Computed values

orthorhombic Cs₅S₂Cl (#19) by r2SCAN => density 3.81 g/cm³, energy above competing phases 21 meV/atom, cohesive energy 2.79 eV/atom
cubic Sr₃PBr₃ (#221) by HSE06 => calculated least direct gap 2.28 eV
orthorhombic AlP₃O₉ (#62) by r²SCAN+rVV10 => calculated least direct gap 6.84 eV
SiH2F2·H2O (P21) by r²SCAN+D4 => magnetic moment 0.00 μB per atom
Cs2Rb5In2Br9 (Amm2) by r²SCAN+rVV10 => density 3.47 g/cm³, energy above competing phases 87 meV/atom, cohesive energy 2.99 eV/atom
monoclinic IrTeI (#11) by r²SCAN+D4 => density 8.75 g/cm³, energy above competing phases 38 meV/atom
MnO2 (P-3) by r²SCAN+U => volume 9.8 Å³ per atom; vs observed: MnO2 (P42/mnm): volume 9.30 Å³/atom (diffraction)
tetragonal AgLuRbTe₄ (#129) by r²SCAN+rVV10 => magnetic moment 0.00 μB per atom